Calculated properties

1. β-Ga2O3 (C2/m), (100) surface: HSE06, as a correction to r2SCAN+rVV10 ionization energy I from DFT-HSE06 8.07 eV, electron affinity χ of the lowest-energy surface calculated with HSE06 3.82 eV; vs experimental value: electron affinity = 4 eV (single crystal, (100) face, photoemission spectroscopy)
2. YAl3Ge3 (R-3): r2SCAN+rVV10 modulus of rigidity 44 GPa, elastic modulus (E) 109 GPa
3. BaSn2S3 (P21/m), fluorine in an interstitial position: r2SCAN+rVV10, against HSE06's band edges donor level below the CBM 1.19 eV, energy of the defect's acceptor level (E_VBM = 0) 0.66 eV, ionization energy of the deepest defect level, measured from the nearer band edge 0.66 eV
4. Ba3Sr4O7 (R-3m): the study of doping limits (r2SCAN, against HSE06's band edges) EF − EV at the p-type doping limit 0.45 eV, CBM energy minus n-type Fermi-level pinning energy -0.24 eV